With DFT-PBE, we obtain for HfZrTi2O8 in I-4m2 an average volume per atom of 12 Å³ per atom.
With DFT-PBE, we obtain for YTiO2S in P4/mmm, #123 a DOS near EF (about ±0.2 eV) of 0.335 states/eV per atom.
Calculations on chromium nickel selenide (CrNiSe2) in P-3m1, #164 (at 5 GPa) with PET-OMat-S (machine-learned potential) yield an average volume per atom of 16 Å³ per atom.
With DFT-PBE, we obtain for K4Li2AsP in Amm2, #38 (-1.5% biaxial strain in the (001) plane) an average in-plane stress (tensile positive) of -0.554 GPa.
Calculations on Bi2O2Se in I4/mmm, #139 (-1.6% uniaxial strain along [001]) with PBE+D3(BJ) (remark: without LO-TO splitting) yield a highest-frequency Γ mode without LO–TO splitting of 434 1/cm.
Experimentally, WS2 (P63/mmc) has a band gap of 1.35 eV (2H). Calculations on tungstenite (WS2) in P63/mmc, #194 with GW (G0W0 from PBE) yield a calculated energy gap of 1.5 eV.
With DFT-PBE, we obtain for intermetallic Ru2RhNiAl4 in R-3m, #166 (-1% uniaxial strain along [0001]) a calculated energy gap of 0.0 eV.
With DFT-PBE, we obtain for calcium cadmium oxide (CaCdO2) in P4/mmm, #123 a DOS near EF (about ±0.2 eV) of 0.088 states/eV per atom.
Calculations on InAl4P5 in R3m with DFT-PBEsol yield a mh* (harmonic average over directions) of 0.361 m0.
Calculations on barium titanium tin oxide (Ba3Ti2SnO9) in Amm2, #38 (+0.8% uniaxial strain along [001]) with DFT-PBE yield an average volume per atom of 14 Å³ per atom.
In the lab, SrC2N2S2 (C2/c) shows a volume of 19.12 Å³/atom (diffraction). With DFT (r2SCAN), we obtain for SrC2N2S2 in C2/c, #15 an average volume per atom of 19 Å³ per atom.
With MACE-MPA-0 (machine-learned potential), we obtain for lead titanium tin oxide (PbTi2SnO6) in P4/mmm, #123 an elastic modulus C44 of 87.91 GPa.